DFT results

ordered In<sub>0.25</sub>Ga<sub>0.75</sub>Te (space group No. 156), under biaxial strain of -1% in the (0001) plane | LDA (remark: doubtful: the gap is so narrow that the bands may be crossed or inverted) | computed smallest direct gap: 0.530 eV
tetragonal scheelite NaO<sub>4</sub>I, under biaxial strain of -1.5% in the (001) plane | HSE06@PBE | computed smallest direct gap: 3.943 eV
ordered AlP<sub>0.25</sub>As<sub>0.75</sub> (space group No. 25) | r²SCAN | computed smallest direct gap: 1.792 eV
GaAl3N4 (space group P-43m), at 16 GPa | GW (G₀W₀@PBE) | computed smallest direct gap: 4.893 eV [measured: Al0.75Ga0.25N (alloy, wurtzite, P63mc): band gap = 5.25 eV (film, 300 K, deep-UV photoluminescence)]